Simulation summary

[WC] CuPd5Cd2 (space group I4/mmm), on the lattice of AgPd5Cd2: density of states within about 0.2 eV of the Fermi energy = 0.664 states/eV per atom
[r2SCAN+D3(BJ)] C28H16S2 (space group P2_1/c): mean atomic volume = 10 Å³/atom [experiment: volume 10.14 Å³/atom (113 K, diffraction)]
[PET-OMat-S (machine-learned potential)] ordered HfIrCoGa0.5Al0.5 (space group P-4m2): K_0 = 188 GPa
[vdW-DF-cx] AlGaSSe2 (space group P1) (remark: doubtful: it includes the strain energy of another functional's geometry): energy relative to the ordered Pmm2 structure = 1.062 meV/atom
[SCAN] Ti4InN3 (space group P6_3/mmc) (remark: doubtful: it includes the strain energy of another functional's geometry): formation energy = -1.6 eV/atom
[SOGGA] RuNi5Cu4 (space group P4/mmm): mean atomic volume = 11 Å³/atom
[TASK] double perovskite LiLa2TaO6, at 3 GPa: calculated energy band gap = 5.1 eV
[DFT (r2SCAN)] NbW3Se7Te (space group P3m1), +1.5% uniaxial strain along [1-100]: density of states within about 0.4 eV of the Fermi energy = 0.247 states/eV per atom
[DFT-PBEsol] Al3GaO4 (space group C2): mean atomic volume = 13 Å³/atom
[vdW-DF-cx] CsK2Cl3 (space group P-3m1): VRH shear modulus G = 8.59 GPa, Young's modulus (Voigt–Reuss–Hill average) = 21.93 GPa, elastic stiffness coefficient c11 = 26.78 GPa, elastic stiffness coefficient c12 = 8.47 GPa, elastic stiffness coefficient c13 = 13.28 GPa
[DFT (r2SCAN)] SrPb4Se4S (space group Immm), -2% biaxial strain in the (100) plane (remark: doubtful): m_h* (harmonic average over directions) = 0.226 m0
[DFT-PBEsol] TiCr2Ga5 (space group I4/mmm) (remark: not the ground state): magnetic moment per atom = 0.4 μB/atom
[DFT-PBEsol] alpha-mercurous molybdate: electron effective mass m* = 0.58 m0
[DFT-PBEsol] BeZnPb2As4 (space group P1): formation energy = 0.0 eV/atom
[PET-OMat-S (machine-learned potential)] Mg4La2AuAg (space group Amm2), Amm2 order with 44% unlike pairs: aggregate shear-wave velocity V_S = 1.953 km/s, Debye characteristic temperature from elastic data = 222.0 K
[BLYP] ordered PbZnSe1.75Te0.25 (space group P3m1): formation energy = -0.6 eV/atom
[bond-order (force field)] CdZnTe2 (space group R3m), -3% biaxial strain in the (0001) plane: mean atomic volume = 30 Å³/atom
[DFT (r2SCAN)] ZnInGaSe3Te (space group P1), -1.2% uniaxial strain along [100]: calculated direct gap E_g,dir = 1.514 eV
[DFT (r2SCAN)] Pb6CdSTe6 (space group R3m), -0.5% biaxial strain in the (0001) plane: out-of-plane strain ε_⊥ for the (0001) orientation = 0.528 %
[hybrid DFT (HSE06)] BaLa2FeS5 (space group I4/mcm), spins ferromagnetic: maximum local spin moment = 3.458 μB
[GFN1-xTB (tight binding)] InGa4AlN6 (space group P3): elastic stiffness coefficient c44 = 36.99 GPa, Poisson's ratio ν_H in the Hill approximation = 0.292, Vickers hardness predicted by an empirical model = 6.940 GPa, longitudinal sound velocity v_l (polycrystalline) = 5.489 km/s, aggregate shear-wave velocity V_S = 2.973 km/s, Debye characteristic temperature from elastic data = 415.5 K
[OFR2] SrPtAl2 (space group P2_1/m): calculated energy band gap = 0.0 eV
[B1WC] Sb2Se2Te (space group R3m): calculated energy band gap = 0.9 eV
[SevenNet-l3i5+D3(BJ) (machine-learned potential)] C6H16ClIN2Zn (space group C2/c), at 1 GPa: softest optical mode frequency at q = 0 (negative if unstable) = 22.15 cm^-1